Computed values

Mo3Ag in Pm-3n | HSE06 | average volume per atom: 16 Å³/atom
CaAuCuGe2 in I-4m2 | HSE06 | average volume per atom: 19 Å³/atom
cinnabar-type mercury selenide in P3_221 | LDA | average volume per atom: 24 Å³/atom [measured: HgSe (F-43m): volume = 28.07 Å³/atom (diffraction)]
CaScLi2Ga2 in P-3m1 | HSE06 | average volume per atom: 21 Å³/atom
Ca2SnGeP4 in I-4 | PET-MAD-S 1.6 (machine-learned potential) | average volume per atom: 25 Å³/atom
YCuTe2 in Cm | HSE12 | average volume per atom: 29 Å³/atom
CdIn2SiO6 in R3 | PET-OMAD-S (machine-learned potential) | average volume per atom: 11 Å³/atom
Mg2Hg2Se3Te in P3m1, +2% biaxial strain in the (0001) plane | HSEsol | average volume per atom: 29 Å³/atom
VSn in P6/mmm | LDA | average volume per atom: 19 Å³/atom
Mg2ScAu in F-43m | PBEsol | average volume per atom: 19 Å³/atom
NaAgC2 in P4/mmm | PBEsol | average volume per atom: 18 Å³/atom
indium antimonide-IV in Cmcm, +2.4% uniaxial strain along [100] | optPBE-vdW | average volume per atom: 31 Å³/atom [measured: unstrained InSb (F-43m): volume = 34.12 Å³/atom (diffraction)]
CdHg3S4 in R3m, at 0.5 GPa | Stillinger-Weber (force field) | average volume per atom: 25 Å³/atom
Co2AuIn in P4/mmm | MACE-MPA-0 (machine-learned potential) | average volume per atom: 15 Å³/atom
BaRaCaWO6 in F-43m | PET-MAD-S 1.6 (machine-learned potential) | average volume per atom: 15 Å³/atom
marcasite-type iridium pernitride | PBEsol | average volume per atom: 9 Å³/atom
BaCaZnCd in F-43m | vdW-DF-cx | average volume per atom: 30 Å³/atom
MoSTe in R3m, -1% biaxial strain in the (0001) plane | PET-OMAD-S+D3(BJ) (machine-learned potential) | average volume per atom: 19 Å³/atom
Cu2SiSe3 in Imm2 | HSE06 | average volume per atom: 21 Å³/atom
RhInO4 in P2_1/c | r²SCAN | average volume per atom: 12 Å³/atom
MgGeSb2O8 in C2/m | HSE06 | average volume per atom: 13 Å³/atom
PbGeSn2S3Se in Pm | PET-OMAD-S (machine-learned potential) | average volume per atom: 24 Å³/atom
CrB-type vanadium monoboride | HSE06 | average volume per atom: 9 Å³/atom [measured: volume = 9.43 Å³/atom (diffraction)]
NbW3Ni2Al6 in R3m | PBEsol | average volume per atom: 14 Å³/atom